Calculated properties

We ran r2SCAN on LiZn2AlSe4 (I-4) and found that its bulk modulus B0 is 54 GPa.
We ran PBEsol on B2Al3N3P2 (R3m) and found that its 589 nm reflectivity is 14.79 %, its index of refraction at 589 nm is 1.995, its k at 589 nm is 0.628, its index of refraction at 193 nm is 2.503 and its k at 193 nm is 1.950.
We ran HSE06+D3(BJ) on TaW3Se8 (P-6m2) (+2% uniaxial strain along [11-20], other dimensions held) and found that its computed band gap is 0.00 eV.
When Y2FeAu (P4/mmm) (under biaxial strain of +0.75% in the (001) plane) is calculated with r2SCAN, the mean density of states in a window of roughly ±0.2 eV centred on EF is 0.913 states/eV per atom, the average electron speed at the Fermi level is 3.716 10⁵ m/s and the spin polarisation in the vicinity of the Fermi level is -27.83 %.
When ScIn3N4 (P-43m) is calculated with WC, the computed band gap is 1.08 eV.
We ran PBEsol on Ag4Mg5Tl (P4/mmm) (+4.5% biaxial strain in the (001) plane) and found that its mean density of states in a window of roughly ±0.2 eV centred on EF is 0.319 states/eV per atom and its mean in-plane stress (negative in compression) is 2.323 GPa.
We ran MACE-MPA-0 (machine-learned potential) on MoWRu2Ni4Si10 (C2) and found that its bulk modulus B0 is 168 GPa.
When SiTe2 (Pa-3) is calculated with PET-OMat-S (machine-learned potential), the C11 is 34.06 GPa, the C12 is 40.22 GPa and the C44 is 11.89 GPa.
When Ca2VInAl2S8 (P-42m) is calculated with LDA (remark: doubtful: it includes the strain energy of another functional's geometry), the E_f is -1.28 eV atom⁻¹.
We ran PBEsol on CsRbH2 (P4/mmm) and found that its Debye temperature from elastic wave velocities is 194.1 K.
We ran PBEsol on HfW3N4 (C2/m) and found that its mean density of states in a window of roughly ±0.2 eV centred on EF is 0.381 states/eV per atom.
When Ni4Sn3Sb (Cm) is calculated with SG4, the average volume per atom is 16.7 Å³ per atom.
We ran r2SCAN+D3(BJ) on TiHfZrTaSe8 (Cm) (at 1 GPa) and found that its a is 13.67 angstrom, its unit cell dimension b is 3.616 angstrom, its unit cell dimension c is 12.57 angstrom, its ρ is 6.819 g/cm^3, its mean nearest-neighbour (NN) spacing is 2.587 angstrom and its minimum first-shell distance around Hf is 2.603 angstrom.
We ran RS-DDH on MgTe (P42/mnm) (+1% uniaxial strain along [100], other dimensions held) and found that its computed direct gap Eg,dir is 3.544 eV and its median photon energy of the optical transitions is 6.147 eV. In experiments on unstrained MgTe (F-43m), the band gap is 3.6 eV.
When Sn5S3Se6Te (P3m1) is calculated with N12 (remark: doubtful: it includes the strain energy of another functional's geometry), the E_f is -0.28 eV atom⁻¹.
When Pb2FeNbO6 (Fm-3m) is calculated with LDA (remark: not the ground state), the computed band gap is 0.00 eV. In the lab, PbFe0.5Nb0.5O3 (perovskite, Cm) shows a band gap of 2.67 eV (ceramic).
We ran HSE06 on HgGa4As4Se (R3m) (uniaxial [1-100] strain of +2.4%) and found that its computed direct gap Eg,dir is 0.835 eV, its energy relative to the unstrained structure is 4.217 meV per atom and its uniaxial normal stress (compression negative) is 2.418 GPa.
We ran TM on Cr2AlInSe6 (Cm) (spin-unpolarized) and found that its computed band gap is 0.00 eV.
We ran r2SCAN+rVV10 on HfVSi (P-62m) and found that its magnetic moment is 0.40 μB/atom.
We ran LDA on NiAuPd3Al (P-6m2) (remark: doubtful) and found that its mean density of states in a window of roughly ±0.2 eV centred on EF is 0.496 states/eV per atom.
When In3AlN3As (Pm) is calculated with r2SCAN, the a is 5.874 angstrom, the unit cell dimension b is 3.669 angstrom, the unit cell dimension c is 6.279 angstrom, the ρ is 5.995 g/cm^3, the mean nearest-neighbour (NN) spacing is 2.095 angstrom and the conventional unit cell angle β is 91.69 °.
We ran PBEsol on Ti8W (I4/mmm) (keeping the V8W lattice) and found that its mean density of states in a window of roughly ±0.2 eV centred on EF is 1.460 states/eV per atom, its C11 is -200.8 GPa, its C12 is 695.3 GPa, its C13 is 218.7 GPa, its C33 is 283.3 GPa and its C44 is 42.67 GPa.
When FeCoCd (P63/mmc) is calculated with PET-OMat-S (machine-learned potential), the average volume per atom is 14.3 Å³ per atom.
We ran PBE+U on Gd2TcGa (P6_3cm) and found that its E_f is -0.18 eV atom⁻¹.
When Ti2NbCo6Ni3 (R3m) is calculated with PBEsol, the average volume per atom is 11.3 Å³ per atom.
When Ni5Al6 (Immm) is calculated with r2SCAN, the average volume per atom is 12.5 Å³ per atom.
When Pt2Hg3Se2Te3 (C2/m) is calculated with PET-OMat-S (machine-learned potential), the lowest ω_opt(Γ) (< 0 if imaginary) is 16.58 1/cm.
We ran r2SCAN on HfTi5Sn4 (P4/m) (ε_biax = +1.5% in the (001) plane, all other strains zero) and found that its mean nearest-neighbour (NN) spacing is 2.802 angstrom, its minimum first-shell distance around Sn is 2.776 angstrom and its distance from tin to the furthest atom in its first coordination sphere is 2.958 angstrom.
We ran r2SCAN on LiTaO3 (Fd-3m) and found that its computed direct gap Eg,dir is 3.630 eV. When LiTaO3 (R3c) is measured, the smallest direct gap is 4.9 eV (298 K).
We ran PBEsol on Ca4Zr4O11 (Amm2) and found that its average volume per atom is 13.8 Å³ per atom.
When Pb6STe5 (C2/m) (under biaxial strain of +2% in the (010) plane) is calculated with HSE06, the computed band gap is 0.96 eV.
We ran HSE06 on Al7PAs2Sb4 (R3m) (at p = 2 GPa) and found that its computed band gap is 1.12 eV.